Computed values

r2SCAN-L gives Y4BSe3 in Cmmm a volume of 22.9 Å3/atom.
PET-MAD-S 1.6 (machine-learned potential) predicts that Sr4Au4BiSb in P4/m has a volume of 28.2 Å3/atom.
SevenNet-0 (machine-learned potential) gives Sc3MnAl3Si2 in P-62m (remark: not the ground state) a volume of 16.8 Å3/atom.
r2SCAN gives Ga6PAs2Sb3 in Cm a volume of 25.2 Å3/atom.
MACE-MPA-0 (machine-learned potential) predicts that GaAl2As3 in P3m1 has a volume of 23.5 Å3/atom.
PBEsol gives Eu2CN2Cl2 in C2/m a volume of 19.5 Å3/atom. Experimentally, it has a volume of 20.79 Å³/atom (diffraction).
PBEsol predicts that NiPd5InSn in Amm2 has a volume of 15.2 Å3/atom.
SOGGA gives Ta4Pt4SiGe3 in Cm a volume of 15.6 Å3/atom.
BEEF-vdW predicts that RhAu2Zn3 in P4/mmm has a volume of 15.8 Å3/atom.
r2SCAN predicts that Al4InP2Sb3 in Imm2 has a volume of 26.6 Å3/atom.
PET-OMAD-S (machine-learned potential) predicts that CaMgAg4Au in I-4m2 has a volume of 19.0 Å3/atom.
SevenNet-l3i5 (machine-learned potential) gives CoPt3Ni2 in C2/m a volume of 13.4 Å3/atom.